Computed values

sodium lanthanum molybdenum sulfide (Na$_3$La$_3$Mo$_{20}$S$_{46}$) in Pm by r2SCAN+rVV10 => cell volume per atom 19.3 A^3/atom
3C-SiC in F-43m by r2SCAN+rVV10 => cell volume per atom 10.3 A^3/atom; vs experiment: volume 10.35 Å³/atom (diffraction)
VW4GaB2 in I4/mcm by r2SCAN => cell volume per atom 12.5 A^3/atom
barium aluminum silicide (BaAl$_2$Si$_2$) in P4/nmm by r2SCAN => cell volume per atom 22.0 A^3/atom; vs experiment: BaAl2Si2 (Pnma): volume 23.12 Å³/atom (10 K, diffraction)
cesium fluoride (Cs$_3$F) in Pm$\bar{3}$m by r2SCAN+rVV10 => cell volume per atom 55.8 A^3/atom
Ca$_4$OPSb in P4/nmm by r2SCAN+rVV10 => cell volume per atom 24.3 A^3/atom
Eu$_2$HN$_3$Ti in Immm by r2SCAN => cell volume per atom 12.7 A^3/atom
pyrargyrite (Ag$_3$S$_3$Sb) by r2SCAN => cell volume per atom 22.8 A^3/atom; vs experiment: volume 21.91 Å³/atom (diffraction)